{"formula": "TaRh5Ga4", "sg": "P4/mmm", "xc": "DFT (r2SCAN)", "volume [Å³/atom]": 13.9}
{"formula": "Cs2AgFeCl6 (cesium silver iron chloride)", "sg": "Fm-3m", "xc": "r2SCAN+U+rVV10", "volume [Å³/atom]": 26.5}
{"formula": "AtFeNa2O6", "sg": "P2_1/c", "xc": "r2SCAN+U", "volume [Å³/atom]": 11.7}
{"formula": "Ba2MgRh4Sn3", "sg": "P-4m2", "xc": "DFT (r2SCAN)", "volume [Å³/atom]": 23.0}
{"formula": "C24H10F10Hg", "sg": "P-1", "xc": "r2SCAN+rVV10", "volume [Å³/atom]": 10.7, "observed": "volume = 11.86 Å³/atom (293 K, diffraction)"}
{"formula": "Ce4O10Pu", "sg": "I4/mmm", "xc": "r2SCAN+U", "volume [Å³/atom]": 13.4}
{"formula": "Ni3RuSc2", "sg": "R-3m", "xc": "DFT (r2SCAN)", "volume [Å³/atom]": 14.1}
{"formula": "BLiSe4Tl2", "sg": "I-4", "xc": "r2SCAN+rVV10", "volume [Å³/atom]": 23.8}
{"formula": "NbSe4", "sg": "P4/mcc", "xc": "DFT (r2SCAN)", "volume [Å³/atom]": 22.8}
{"formula": "Cl2Na2Nb2O5", "sg": "I4/mmm", "xc": "DFT (r2SCAN)", "volume [Å³/atom]": 15.9}
{"formula": "double perovskite Ba2MnMoO6", "sg": "Fm-3m", "xc": "r2SCAN+U", "volume [Å³/atom]": 13.8, "observed": "volume = 13.62 Å³/atom (diffraction)"}
{"formula": "FeNi6V2", "sg": "C2/m", "xc": "DFT (r2SCAN)", "volume [Å³/atom]": 11.1}